Simulation summary

Formula  Space group  System  expt.  Method  Remark  Result
cubic perovskite NiKF₃  -  -  ordered moment = 2.2 μB (cubic, for Ni, 4.2 K)  mBJ  -  largest on-site spin moment 1.852 Bohr magnetons
Bi2Te2Se  -  sheet, +1% biaxial strain in its plane  -  HSE06@PBE  -  ionization potential (IP) 5.77 eV
Ti₂SiGe  Pmmm  shear strain of +4.5% between the [010] and [001] directions  -  GGA-PBEsol  -  avg. NN distance r_NN 2.616 Å; minimum first-shell coordination distance d_min of Ti 2.616 Å; maximum first-shell bond length around titanium 2.940 Å
Ru₄GeSi  P6̄m2  -  -  PW91  -  computed band gap E_g 0.00 eV
CrTiTaC  P3̄m1  -  -  PET-OMat-S (machine-learned potential)  -  lowest zone-centre optic mode frequency (negative when imaginary) 42.92 1/cm
GeSi₃C₃Sn  Pmm2  -  -  PET-MAD-S 1.6 (machine-learned potential)  -  bulk elastic modulus 151 GPa
CuTe  -  nanosheet, in-plane ε_xx = ε_yy = +1.5%  -  GGA-PBE  without LO-TO splitting  top zone-centre optical mode 188 1/cm
ScGeSbTe₄  R3m  +2% (0001) biaxial strain, out-of-plane dimension fixed  -  rVV10  -  strain energy per atom 6.750 meV per atom; average in-plane normal stress (+ tensile, − compressive) 1.675 GPa
Al₂Cu₃Ag₃  Pmm2  -  -  LDA  -  DOS near E_F (about ±0.2 eV) 0.322 states/eV per atom
TiVSi₂  Cmmm  at the lattice parameters of HfTiSi₂  -  r2SCAN+rVV10  -  DOS near E_F (about ±0.2 eV) 0.743 states/eV per atom
Ti₂AgYO₆  I4̄2m  -  -  r²SCAN  -  directional harmonic mean hole mass ⟨1/m_h*⟩⁻¹ 1.853 m0
ScNbO4  P-4m2  -  -  r2SCAN+D3(BJ)-ATM  without LO-TO splitting  top zone-centre optical mode 670 1/cm
InAl₃N₄  I4/mmm  at the lattice parameters of Sc₃InN₄  -  SCAN  -  directional harmonic mean hole mass ⟨1/m_h*⟩⁻¹ 0.492 m0
GeSe  -  nanosheet  -  MS2  -  E_vac − E_CBM 3.32 eV
Mg₂RbAsSe  I4̄m2  ε_biax = -1.5% in the (001) plane  -  r²SCAN  -  strain energy per atom 3.593 meV per atom; average in-plane normal stress (+ tensile, − compressive) -1.206 GPa
EuH₂  Pnma  ε_biax = +1.5% in the (001) plane  EuH2 (Pnma): a = 6.261, b = 3.81, c = 7.224 Å (powder X-ray diffraction, on the paper's own axes)  GGA-PBEsol  -  unit-cell parameter a 6.021 Å; cell parameter along the b axis 3.682 Å; lattice constant c 6.831 Å; density 6.754 g/cm^3; avg. NN distance r_NN 2.346 Å; minimum first-shell coordination distance d_min of H 2.287 Å